| compound | symmetry | system | method | result | experiment |
|---|---|---|---|---|---|
| K2PdF6 | Fm-3m, No. 225 | - | PET-MAD-S 1.6 (machine-learned potential) | average volume per atom 15.3 Å3/atom | K2PdF6 (P-3m1): volume = 14.68 Å³/atom (diffraction) |
| TaCo3Al2 | P4/mmm | - | MACE-MPA-0 (machine-learned potential) | lowest optical phonon frequency at Γ (imaginary shown as negative) 89.22 cm-1 | - |
| RhPd4Zn5 | P4/mmm, No. 123 | +3% [001] uniaxial strain | r²SCAN | average volume per atom 13.9 Å3/atom | - |
| C2H6Hg | P21/c, No. 14 | pressure: 1.5 GPa | r²SCAN+D3(BJ) | a-axis lattice constant 3.701 angstrom; c 6.806 angstrom; D_calc 4.515 g/cm^3; average nearest-neighbor distance 1.201 angstrom; minimum distance from Hg to its nearest neighbors 2.099 angstrom; maximum first-shell bond length around mercury 2.099 angstrom | - |
| Mo2PtNiSi2 | F-43m, No. 216 | - | PBEsol | formation energy -0.02 eV/atom | - |
| β-cristobalite SiO2 | Fd-3m, No. 227 | +3% [111] uniaxial strain | MACE-MPA-0 (machine-learned potential) | strain energy E_s 10.11 meV per atom; uniaxial stress (+ tensile, − compressive) 6.315 GPa | - |
| Zr2PtNiSi2 | R3m | - | LDA | electron effective mass 1.48 m_e | - |
| NbNi3 | Pmmn | - | r²SCAN | a-axis lattice constant 4.215 angstrom; unit-cell edge length b 5.064 angstrom; c 4.512 angstrom; D_calc 9.277 g/cm^3; average nearest-neighbor distance 2.503 angstrom; minimum distance from Ni to its nearest neighbors 2.492 angstrom | a = 4.25, b = 5.11, c = 4.54 Å (diffraction, on the paper's own axes) |